DFT results

Compound  Symmetry  System  Method  Result  expt.
HfCoAl5  P4/mmm, No. 123  neutral antisite hafnium on the aluminum sublattice (12-fold site), 28-atom cell  DFT (PBEsol)  density of states within about 0.4 eV of the Fermi energy 0.414 states/eV per atom  -
Hf3TaS2Se6  P2/m, No. 10  -  r2SCAN+D3(BJ)  density of states within about 0.4 eV of the Fermi energy 0.284 states/eV per atom; isotropic shear modulus μ (Hill approximation) 26.63 GPa; Young's modulus E in the Hill approximation 64.39 GPa; Poisson's ratio (Voigt–Reuss–Hill average) 0.209  -
TaW3SSe7  P3m1, No. 156  neutral antisite tantalum on the tungsten sublattice (site 1 of 3), 36-atom cell  vdW-DF3-opt1  density of states within about 0.4 eV of the Fermi energy 0.306 states/eV per atom  -
Zr2PdSb3  P-4m2  Ti substituting for Zr, 25% Ti  r2SCAN meta-GGA  density of states within about 0.4 eV of the Fermi energy 0.529 states/eV per atom  -
B20 NiSi  P213  -  WC  density of states within about 0.4 eV of the Fermi energy 0.358 states/eV per atom  -
TiIrAu  C2/m, No. 12  -  r2SCAN meta-GGA  density of states within about 0.4 eV of the Fermi energy 0.555 states/eV per atom  -
Hf5Ru6Sn  Immm, No. 71  -  N12  density of states within about 0.4 eV of the Fermi energy 0.245 states/eV per atom  -
Fe2Pd3Ni7  Cmmm, No. 65  -  OFR2  density of states within about 0.4 eV of the Fermi energy 0.989 states/eV per atom; spin polarization P close to the Fermi level -65.06 %; largest on-site spin moment 3.065 Bohr magnetons  -
Sr3Fe2CoO9  P-3m1, No. 164  tantalum replacing strontium (site 1 of 2), 1 in 9  r2SCAN+rVV10  density of states within about 0.4 eV of the Fermi energy 0.251 states/eV per atom; spin polarization P close to the Fermi level -20.18 %; total spin moment per cell 24.59 Bohr magnetons; largest on-site spin moment 3.154 Bohr magnetons  -
Fe2Al3  I4/mmm, No. 139  -  DFT-LDA  density of states within about 0.4 eV of the Fermi energy 0.946 states/eV per atom; largest on-site spin moment 0.000 Bohr magnetons  -
CaRh2In  R-3m, No. 166  -  mBEEF  density of states within about 0.4 eV of the Fermi energy 0.779 states/eV per atom  -
MgZr3  P4/mmm  -  SOGGA  density of states within about 0.4 eV of the Fermi energy 1.000 states/eV per atom  -
CuTiGe  Pnma, No. 62  -  r2SCAN meta-GGA  density of states within about 0.4 eV of the Fermi energy 0.587 states/eV per atom  -
L10 CoPt  P4/mmm  -  r2SCAN meta-GGA  density of states within about 0.4 eV of the Fermi energy 0.831 states/eV per atom; spin polarization P close to the Fermi level -64.21 %; largest on-site spin moment 2.170 Bohr magnetons  ordered moment 1.7 μB (for Co, on a powder)
La2Rh2Au  Cmmm, No. 65  neutral lanthanum monovacancy, 25-atom cell  r2SCAN meta-GGA  density of states within about 0.4 eV of the Fermi energy 0.517 states/eV per atom  -
V5Cr  Cmmm, No. 65  -  HSE12s  density of states within about 0.4 eV of the Fermi energy 0.780 states/eV per atom  -